Q: What does EAM (force field) give for Cu₃Ti₂ (C2/m) (in the unit cell of Ti₂Pd₃) (remark: without LO-TO splitting)?
A: The highest-frequency Γ mode without LO–TO splitting is 232 cm^-1.

Q: What does PBEsol give for GeSiO4 (Cmmm) (+4.5% shear strain between [001] and [100]) (remark: without LO-TO splitting)?
A: The highest-frequency Γ mode without LO–TO splitting is 875 cm^-1.

Task: estimate the HSE06 result for Y₄ScN₅ (I4/m) (in the unit cell of ScIn₄N₅) (remark: without LO-TO splitting).
Answer: highest-frequency Γ mode without LO–TO splitting 599 cm^-1

Q: What does SevenNet-0 (machine-learned potential) give for AlCdCuS₃ (Cm) (remark: without LO-TO splitting)?
A: The highest-frequency Γ mode without LO–TO splitting is 432 cm^-1.

Task: estimate the PBEsol result for D019 Co₃W (P6₃/mmc) (under biaxial strain of +1.5% in the (10-10) plane) (remark: without LO-TO splitting).
Answer: highest-frequency Γ mode without LO–TO splitting 300 cm^-1

Q: What does r2SCAN give for Sc₂Ba₂O₅ (C2/m) (remark: without LO-TO splitting)?
A: The highest-frequency Γ mode without LO–TO splitting is 614 cm^-1.

Task: estimate the PBEsol result for SnHgS2 (P3m1) (remark: without LO-TO splitting).
Answer: highest-frequency Γ mode without LO–TO splitting 345 cm^-1

Task: estimate the PBEsol result for CdZn3Se2STe (Cm) (remark: without LO-TO splitting).
Answer: highest-frequency Γ mode without LO–TO splitting 271 cm^-1

Q: What does HSE06 give for IrNaTe₂ (P6₃/mmc) (under biaxial strain of -0.75% in the (0001) plane) (remark: without LO-TO splitting)?
A: The highest-frequency Γ mode without LO–TO splitting is 195 cm^-1.

Task: estimate the r2SCAN result for Ag₅ZrO₃ (P31m) (remark: without LO-TO splitting).
Answer: highest-frequency Γ mode without LO–TO splitting 682 cm^-1

Q: What does HSE06 give for MgYPt2 (Fm-3m) (remark: without LO-TO splitting)?
A: The highest-frequency Γ mode without LO–TO splitting is 240 cm^-1.

Task: estimate the PBEsol result for W4C2SiGe (P-6m2) (remark: without LO-TO splitting).
Answer: highest-frequency Γ mode without LO–TO splitting 637 cm^-1

Task: estimate the PBEsol result for B20 ruthenium monosilicide (remark: without LO-TO splitting).
Answer: highest-frequency Γ mode without LO–TO splitting 447 cm^-1

Q: What does PBEsol give for zinc-blende BP (F-43m) (-2% biaxial strain in the (110) plane) (remark: without LO-TO splitting)?
A: The highest-frequency Γ mode without LO–TO splitting is 852 cm^-1.
In experiments on unstrained BP (zinc blende, F-43m), the highest zone-centre phonon is 794 cm⁻¹ (300 K, Raman scattering).

Q: What does HSE06 give for Sn₂Ag₂Ni (P-6m2) (in the unit cell of NiCu₂Sn₂) (remark: without LO-TO splitting)?
A: The highest-frequency Γ mode without LO–TO splitting is 304 cm^-1.

Task: estimate the r2SCAN result for SnCu₂BeSe₄ (I-42m) (in the unit cell of BeCu₂SnS₄) (remark: without LO-TO splitting).
Answer: highest-frequency Γ mode without LO–TO splitting 658 cm^-1